Simulation summary

PET-OMAD-S (machine-learned potential) gives CuGeP2 (No. 122) a VRH shear modulus G of 20.03 GPa, a Young's modulus (Voigt–Reuss–Hill average) of 55.98 GPa, an elastic constant C11 of 103.7 GPa, an elastic constant C12 of 89.82 GPa, an elastic constant C13 of 79.83 GPa and an elastic constant C33 of 111.0 GPa.
PET-OMAD-S (machine-learned potential) predicts that wurtzite InSb (initialized in the wurtzite phase) has a VRH shear modulus G of 19.20 GPa, a Young's modulus (Voigt–Reuss–Hill average) of 50.46 GPa, a total energy per atom referenced to the zinc-blende (B3) structure of 4.25 meV atom⁻¹, a νH of 0.314, an empirical Vickers hardness estimate of 2.899 GPa and a polycrystalline longitudinal sound velocity of 3.533 km s⁻¹. Measurements on InSb (F-43m) find a shear modulus of 23 GPa (isotropic average) and a longitudinal speed of sound of 3.59 km/s (293 K). Measurements on InSb (sphalerite, F-43m) find a Poisson's ratio of 0.27. Measurements on InSb (zincblende, F-43m) find a Young's modulus of 61.9 GPa (isotropic polycrystal average) and a Knoop hardness of 223 kgf/mm² (300 K).
PET-OMAD-S (machine-learned potential) gives TiAu2Al (Fm-3m) a VRH shear modulus G of 27.93 GPa, a Young's modulus (Voigt–Reuss–Hill average) of 78.66 GPa, an elastic constant C11 of 154.6 GPa, an elastic constant C12 of 137.2 GPa, an elastic constant C44 of 57.66 GPa and a νH of 0.408.
MACE-MPA-0 (machine-learned potential) predicts that the W-Ni compound W3Ni (No. 221) has a VRH shear modulus G of 74.50 GPa, a Young's modulus (Voigt–Reuss–Hill average) of 205.7 GPa, an elastic constant C11 of 349.3 GPa, an elastic constant C12 of 254.8 GPa, an elastic constant C44 of 101.0 GPa and a νH of 0.380.
PET-OMAD-S (machine-learned potential) predicts that the Rh-Cu-Al compound RhCuAl2 (No. 123) has a VRH shear modulus G of 64.08 GPa, a Young's modulus (Voigt–Reuss–Hill average) of 168.7 GPa, an elastic constant C11 of 211.8 GPa, an elastic constant C12 of 117.9 GPa, an elastic constant C13 of 136.1 GPa and an elastic constant C33 of 178.0 GPa.
PBEsol gives SiSn (No. 187) a VRH shear modulus G of 37.14 GPa, a Young's modulus (Voigt–Reuss–Hill average) of 92.80 GPa, an elastic constant C11 of 119.8 GPa, an elastic constant C12 of 37.73 GPa, an elastic constant C13 of 25.24 GPa and an elastic constant C33 of 138.9 GPa.
PET-OMAD-S (machine-learned potential) gives rock-salt LiBr (at p = 10 GPa) a VRH shear modulus G of 35.00 GPa, a Young's modulus (Voigt–Reuss–Hill average) of 91.18 GPa, an elastic constant C11 of 144.0 GPa, an elastic constant C12 of 43.58 GPa, an elastic constant C44 of 27.39 GPa and a νH of 0.303. In experiments on LiBr (Fm-3m) at ambient pressure, the Poisson's ratio is 0.256 (298 K, isotropic value quoted from compiled elastic data). In experiments on LiBr (NaCl structure, Fm-3m) at ambient pressure, the shear modulus is 15.02 GPa (polycrystal, 298 K, Voigt-Reuss-Hill average of single-crystal constants, from single-crystal elastic constants) and the Young's modulus is 37.67 GPa (polycrystal, 298 K, Voigt-Reuss-Hill average of single-crystal constants, from single-crystal elastic constants). In experiments on LiBr (rock salt, Fm-3m) at ambient pressure, the C12 is 18.8 GPa (single crystal) and the C44 is 19.1 GPa (single crystal). In experiments on LiBr (rocksalt, Fm-3m) at ambient pressure, the C11 is 39.4 GPa.
PBEsol gives NaInO2 (sodium indium oxide) (No. 166) (-0.75% axial strain in the [0001] direction) a VRH shear modulus G of 60.07 GPa, a Young's modulus (Voigt–Reuss–Hill average) of 150.6 GPa, an elastic constant C11 of 225.2 GPa, an elastic constant C12 of 77.02 GPa and an elastic constant C13 of 48.17 GPa.